{"compound": "Mg5PdAg4", "space_group": "P4/mmm", "method": "rev-vdW-DF2", "remark": "doubtful: it includes the strain energy of another functional's geometry", "formation energy from the elements [eV/atom]": -0.31}
{"compound": "Cu3AgZn2Ge2Se8", "space_group": "C2", "method": "PET-OMat-S (machine-learned potential)", "formation energy from the elements [eV/atom]": -0.34}
{"compound": "Mn3Ni", "space_group": "P63/mmc", "method": "PBEsol", "formation energy from the elements [eV/atom]": -0.10}
{"compound": "Fe2Ir", "space_group": "Cmcm", "method": "r2SCAN", "remark": "not the ground state; doubtful: it includes the strain energy of another functional's geometry", "formation energy from the elements [eV/atom]": 0.27}
{"compound": "Al5Sb3Se3", "space_group": "Pmm2", "method": "revTPSS", "formation energy from the elements [eV/atom]": -0.40}
{"compound": "Mg2Ga", "space_group": "R32", "method": "SCAN+rVV10", "remark": "doubtful: it includes the strain energy of another functional's geometry", "formation energy from the elements [eV/atom]": -0.09, "measured": "Mg2Ga (P-62c): formation enthalpy -35.1 kJ/mol (referred to solid Mg and solid Ga)"}
{"compound": "Cu2ZnO3", "space_group": "Pmmn", "method": "r2SCAN", "formation energy from the elements [eV/atom]": -0.94}
{"compound": "NiRh7Pd2", "space_group": "C2", "method": "PBEsol", "formation energy from the elements [eV/atom]": 0.07}
{"compound": "MgHgZn2Te3Se", "space_group": "Cm", "method": "PBEsol", "formation energy from the elements [eV/atom]": -0.48}
{"compound": "Sr6AlSb2", "space_group": "P-62m", "method": "optPBE-vdW", "remark": "doubtful: it includes the strain energy of another functional's geometry", "formation energy from the elements [eV/atom]": -0.65}
{"compound": "Zr2SSeTe2", "space_group": "Pm", "system": "nanosheet, 1L nanosheet", "method": "rVV10", "formation energy from the elements [eV/atom]": -1.07}
{"compound": "Heusler VNi2Ga", "method": "PBEsol", "formation energy from the elements [eV/atom]": -0.32}
{"compound": "MgTaNi2", "space_group": "P4/mmm", "method": "PET-OMat-S (machine-learned potential)", "formation energy from the elements [eV/atom]": -0.19}
{"compound": "Cr12IrRh3", "space_group": "Fm-3", "method": "r2SCAN", "remark": "doubtful: a missing or small moment may come from starting with too little spin, or none", "formation energy from the elements [eV/atom]": 0.27}
{"compound": "Ti2WSi2", "space_group": "P4/mbm", "method": "vdW-DF-cx", "remark": "doubtful: it includes the strain energy of another functional's geometry", "formation energy from the elements [eV/atom]": -0.72}
{"compound": "Rh2BiPS2", "space_group": "P21", "method": "r2SCAN", "formation energy from the elements [eV/atom]": -0.57}
{"compound": "Al5PSb4", "space_group": "I-4", "method": "SevenNet-0 (machine-learned potential)", "formation energy from the elements [eV/atom]": -0.24}
{"compound": "V4MnMo3", "space_group": "Im-3m", "method": "rMS-RPBEl", "remark": "doubtful: it includes the strain energy of another functional's geometry", "formation energy from the elements [eV/atom]": -0.13}
{"compound": "PbAl2ZrO6", "space_group": "P-3m1", "method": "r2SCAN+rVV10", "formation energy from the elements [eV/atom]": -2.79}
{"compound": "Hf2ZrSnO8", "space_group": "P-42m", "method": "HSE06", "formation energy from the elements [eV/atom]": -3.16}
{"compound": "RuH (ruthenium monohydride)", "space_group": "Fm-3m", "method": "HSE06", "remark": "doubtful: it includes the strain energy of another functional's geometry", "formation energy from the elements [eV/atom]": 0.12}
{"compound": "Ni3Pt5Si8Ge8", "space_group": "I4/mmm", "method": "MACE-MPA-0 (machine-learned potential)", "formation energy from the elements [eV/atom]": -0.33}
{"compound": "MgGa2", "space_group": "I4/mmm", "method": "HSE06", "remark": "doubtful: it includes the strain energy of another functional's geometry", "formation energy from the elements [eV/atom]": -0.05, "measured": "MgGa2 (phase not stated): formation enthalpy -34.2 kJ/mol (referred to solid Mg and solid Ga)"}
{"compound": "VSnS4", "space_group": "C2/m", "system": "sheet, 1 layer", "method": "LDA", "remark": "doubtful: it includes the strain energy of another functional's geometry", "formation energy from the elements [eV/atom]": -0.59}
{"compound": "Zr2Zn3Al2Sn", "space_group": "F222", "method": "OFR2", "remark": "doubtful: it includes the strain energy of another functional's geometry", "formation energy from the elements [eV/atom]": -0.41}
{"compound": "TaWGe", "space_group": "P-62m", "method": "optB88-vdW", "remark": "doubtful: it includes the strain energy of another functional's geometry", "formation energy from the elements [eV/atom]": 0.00}
{"compound": "IrO2", "space_group": "P42/mnm", "method": "r2SCAN", "formation energy from the elements [eV/atom]": -0.95, "measured": "formation enthalpy -243 kJ/mol (298 K, Barin thermochemical tables)"}
{"compound": "Hf2ZrPt2Se10", "space_group": "Cm", "method": "r2SCAN+D3(BJ)", "formation energy from the elements [eV/atom]": -1.09}
{"compound": "WMoPt4", "space_group": "P4/mmm", "method": "r2SCAN+SOC", "remark": "doubtful: it includes the strain energy of another functional's geometry", "formation energy from the elements [eV/atom]": -0.30}
{"compound": "Ti4SnBiN2", "space_group": "P-6m2", "method": "MACE-MPA-0 (machine-learned potential)", "formation energy from the elements [eV/atom]": -1.01}
{"compound": "Ga4SiGeSe2", "space_group": "I-4", "method": "r2SCAN", "formation energy from the elements [eV/atom]": -0.33}
{"compound": "TiMoReS6", "space_group": "Cm", "system": "sheet, 1 layer", "method": "HSE06+D3(BJ)", "remark": "doubtful: it includes the strain energy of another functional's geometry", "formation energy from the elements [eV/atom]": -0.95}